First-principles data

GGA-PBEsol predicts that NaDyS2 in No. 166 (under biaxial strain of +1% in the (11-20) plane) has a c-axis length of 19.92 Å, a ρ of 4.641 g cm⁻³, a mean NN distance of 2.765 Å, a minimum first-shell distance around Dy of 2.718 Å, a maximum distance from Dy to its first-shell neighbors of 2.731 Å and a lattice strain Δd/d0 of the (11-20) planes of -0.493 %. Experimentally, unstrained NaDyS2 (α-NaFeO2 type, R-3m) has a = 3.978, c = 19.92 Å (X-ray diffraction).
r²SCAN gives LuZnPO in No. 166 (-2.4% strain applied along the [1-100] axis) a c-axis length of 30.00 Å, a ρ of 7.668 g cm⁻³, a mean NN distance of 2.265 Å, a minimum first-shell distance around P of 2.325 Å, a maximum distance from P to its first-shell neighbors of 2.550 Å and a mean strain normal to the load axis of 0.659 %.
HSE gives Zn2GeTe4 in No. 121 (+1.5% strain applied along the [100] axis) a c-axis length of 11.47 Å, a ρ of 5.366 g cm⁻³, a mean NN distance of 2.619 Å, a minimum first-shell distance around Zn of 2.669 Å, a maximum distance from Zn to its first-shell neighbors of 2.671 Å and a mean strain normal to the load axis of -0.397 %.
r²SCAN predicts that AgSnF6 in No. 2 (under biaxial strain of -1.5% in the (001) plane) has a c-axis length of 5.701 Å, a ρ of 4.918 g cm⁻³, a mean NN distance of 1.990 Å, a minimum first-shell distance around Sn of 1.934 Å, a maximum distance from Sn to its first-shell neighbors of 2.002 Å and a lattice strain Δd/d0 of the (001) planes of 1.199 %. As measured, AgSnF6 (P-1) has a = 5.204, b = 5.253, c = 5.632 Å (powder, on the paper's own axes).
GGA-PBEsol predicts that NaBiF6 in No. 149 has a c-axis length of 5.221 Å, a ρ of 4.410 g cm⁻³ and a mean NN distance of 2.053 Å.
r2SCAN+D3(BJ) predicts that K2ThBr6 in No. 162 (+2% strain applied along the [11-20] axis) has a c-axis length of 6.375 Å, a ρ of 3.633 g cm⁻³, a mean NN distance of 2.946 Å, a minimum first-shell distance around K of 3.269 Å, a maximum distance from K to its first-shell neighbors of 3.294 Å and a mean strain normal to the load axis of -0.614 %.
r²SCAN gives Ti2CGe MAX phase in No. 194 (under biaxial strain of +1% in the (10-10) plane) a c-axis length of 13.02 Å, a ρ of 5.555 g cm⁻³, a mean NN distance of 2.276 Å, a minimum first-shell distance around C of 2.118 Å, a maximum distance from C to its first-shell neighbors of 2.133 Å and a lattice strain Δd/d0 of the (10-10) planes of -0.589 %. Measurements on unstrained Ti2CGe (P63/mmc) find c = 12.93 Å (powder) and a density of 5.68 g/cm³ (theoretical density from lattice parameters).
GGA-PBEsol gives ordered ZnS0.2Se0.8 in No. 160 (under biaxial strain of -2.4% in the (11-20) plane) a c-axis length of 47.16 Å, a ρ of 5.315 g cm⁻³, a mean NN distance of 2.371 Å, a minimum first-shell distance around S of 2.294 Å, a maximum distance from S to its first-shell neighbors of 2.369 Å and a lattice strain Δd/d0 of the (11-20) planes of 1.982 %.
r²SCAN gives Ga2AlSb3 in No. 119 (+2.4% strain applied along the [100] axis) a c-axis length of 18.22 Å, a ρ of 4.995 g cm⁻³, a mean NN distance of 2.665 Å, a minimum first-shell distance around Sb of 2.660 Å, a maximum distance from Sb to its first-shell neighbors of 2.691 Å and a mean strain normal to the load axis of -0.562 %.
r²SCAN predicts that ordered Cs0.25K0.25Rb0.5MgP in No. 107 (under biaxial strain of -1% in the (100) plane) has a c-axis length of 15.94 Å, a ρ of 2.933 g cm⁻³, a mean NN distance of 2.905 Å, a minimum first-shell distance around Rb of 3.458 Å, a maximum distance from Rb to its first-shell neighbors of 4.477 Å and a lattice strain Δd/d0 of the (100) planes of 0.318 %.
r²SCAN predicts that stannite Cu2CdGeSe4 in I-42m (+1.6% uniaxial strain along [100]) has a c-axis length of 11.01 Å, a ρ of 5.628 g cm⁻³, a mean NN distance of 2.442 Å, a minimum first-shell distance around Se of 2.408 Å, a maximum distance from Se to its first-shell neighbors of 2.668 Å and a mean strain normal to the load axis of -0.626 %. Experimentally, unstrained Cu2CdGeSe4 (tetragonal stannite, I-42m) has a = 5.748, c = 11.053 Å (diffraction). Experimentally, unstrained Cu2CdGeSe4 (α, stannite type, I-42m) has a density of 5.45 g/cm³.
r²SCAN gives Fe3N2 in No. 139 (+0.75% strain applied along the [100] axis) (remark: not the ground state; doubtful: the cells may be in different spin or electronic states, so their differences needn't come from the stated change) a c-axis length of 11.63 Å, a ρ of 6.568 g cm⁻³, a mean NN distance of 1.934 Å, a minimum first-shell distance around Fe of 1.848 Å, a maximum distance from Fe to its first-shell neighbors of 2.086 Å and a mean strain normal to the load axis of -0.094 %.
r2SCAN+D3(BJ) gives Nb2O5 in No. 59 (remark: doubtful) a c-axis length of 3.964 Å.
r²SCAN predicts that CaS in No. 194 (+1% strain applied along the [11-20] axis) has a c-axis length of 6.900 Å, a ρ of 2.535 g cm⁻³, a mean NN distance of 2.866 Å, a minimum first-shell distance around S of 2.866 Å, a maximum distance from S to its first-shell neighbors of 2.875 Å and a mean strain normal to the load axis of -0.224 %. Experiment gives unstrained CaS (oldhamite, cubic, Fm-3m) a density of 2.59 g/cm³.
GGA-PBEsol gives Ti4MoCu3 in P4/mmm (remark: doubtful) a c-axis length of 11.88 Å.
GGA-PBEsol predicts that NaAgTe in No. 67 (remark: doubtful) has a c-axis length of 4.969 Å.
r2SCAN+rVV10 gives h-BN (+2.4% strain applied along the [1-100] axis) (remark: doubtful: two programs disagree under rev-vdW-DF2) a c-axis length of 6.455 Å. Experiment gives unstrained BN (hexagonal, P63/mmc) a = 2.5, c = 6.7 Å.
r²SCAN gives CdHgC4N4S4 in I-4 (remark: doubtful: two programs disagree under PBEsol) a c-axis length of 4.240 Å. In experiments on it, a = 11.49, c = 4.25 Å (single crystal, X-ray diffraction).
r²SCAN gives TiAu2 in I4/mmm (+0.8% uniaxial strain along [100]) a c-axis length of 8.585 Å, a ρ of 14.50 g cm⁻³, a mean NN distance of 2.808 Å, a minimum first-shell distance around Au of 2.808 Å, a maximum distance from Au to its first-shell neighbors of 2.881 Å and a mean strain normal to the load axis of -0.400 %. Experimentally, unstrained TiAu2 (I4/mmm) has c = 8.514 Å.
r²SCAN gives SrRu2O6 in No. 162 (under biaxial strain of +0.8% in the (10-10) plane) a c-axis length of 5.148 Å, a ρ of 5.195 g cm⁻³, a mean NN distance of 1.996 Å, a minimum first-shell distance around O of 1.927 Å, a maximum distance from O to its first-shell neighbors of 1.934 Å and a lattice strain Δd/d0 of the (10-10) planes of -0.750 %. Experimentally, unstrained SrRu2O6 (P-31m) has a = 5.201, c = 5.23 Å (293 K, X-ray powder diffraction).
r²SCAN predicts that NH4At in Imm2 (+1% biaxial strain in the (001) plane) (remark: doubtful: two programs disagree under PBEsol) has a c-axis length of 5.124 Å.
HSE predicts that InFeF6 in No. 2 has a c-axis length of 5.599 Å, a ρ of 3.949 g cm⁻³, a mean NN distance of 1.950 Å, a minimum first-shell distance around F of 1.932 Å and a maximum distance from F to its first-shell neighbors of 2.076 Å.